* S3 Sb4 Te3 (C2/m, no. 12): PET-OMat-S+D3(BJ) (machine-learned potential) average volume per atom 28.3 Å^3/atom
* tungsten mononitride (P6_3/mmc, no. 194), uniaxially strained by +0.75% along [1-100]: SevenNet-0 (machine-learned potential) average volume per atom 10.4 Å^3/atom [experimental value: unstrained WN (P-6m2): volume 10.23 Å³/atom (diffraction)]
* Al4TeSe2S (P3m1): vdW-DF-cx average volume per atom 25.4 Å^3/atom
* Se7 Te1 W4 (P3m1, no. 156), -3.6% (0001) biaxial strain: PET-MAD-S 1.6+D3(BJ) (machine-learned potential) average volume per atom 20.1 Å^3/atom
* SrZn2As2 (P-3m1): DFT (LDA) average volume per atom 21.2 Å^3/atom
* Al7 Ni1 Pt2 Ru4 (P4mm, no. 99): DFT (r2SCAN) average volume per atom 13.3 Å^3/atom
* O6 Sn1 Sr2 Ti1 (Fm-3m, no. 225), under 6 GPa pressure: WC average volume per atom 12.2 Å^3/atom
* C3 Si2 Sn1 (I-4m2, no. 119), -1.2% (001) biaxial strain: MACE-MPA-0+D3(BJ) (machine-learned potential) average volume per atom 11.8 Å^3/atom
* CsCl-type barium sulfide: DFT-PBEsol average volume per atom 27.0 Å^3/atom [experimental value: BaS (Fm-3m): volume 32.58 Å³/atom (diffraction)]
* fcc cobalt: optB88-vdW average volume per atom 10.8 Å^3/atom [experimental value: volume 11.13 Å³/atom (diffraction)]
* Ni1 Pd1 Ru6 Si4 (Pm, no. 6), -0.75% (001) biaxial strain: MACE-MPA-0 (machine-learned potential) average volume per atom 12.9 Å^3/atom
* Mg1 O2 Zn1 (C2/m, no. 12), +1.5% (001) biaxial strain: rigid-ion Morse (force field) average volume per atom 9.5 Å^3/atom